Calculated properties

ordered Hf0.5Ti0.5B2 [Immm] by r2SCAN meta-GGA → V/N 9.3 A^3/atom
TaWN2 [P63/mmc] by r2SCAN meta-GGA → V/N 10.4 A^3/atom
rock-salt PbTe [Fm-3m], NM calculation by r2SCAN+rVV10 → V/N 34.2 A^3/atom [measured: PbTe (Fm-3m): volume 33.60 Å³/atom (diffraction)]
N9Si4TaW2 [P3m1] by r2SCAN meta-GGA → V/N 10.5 A^3/atom
Be2CaZn9 [I4_1/amd] by r2SCAN meta-GGA → V/N 14.3 A^3/atom
BeMg4Se5 [I-4] by r2SCAN+rVV10 → V/N 24.0 A^3/atom
Zr3TiNb4O12N4 [P1] by HSE06 hybrid DFT → V/N 10.9 A^3/atom
NO2F [Cmcm] by r2SCAN+rVV10 → V/N 13.0 A^3/atom
N2ScZr [P4/mmm] by DFT (PBEsol) → V/N 11.5 A^3/atom
InScSe4Sn [R3m] by vdW-DF3-opt2 → V/N 25.4 A^3/atom
Mg2NbB6 [P6/mmm] by r2SCAN meta-GGA → V/N 9.3 A^3/atom
Mg6NSc2 [P-3m1] by r2SCAN meta-GGA → V/N 20.5 A^3/atom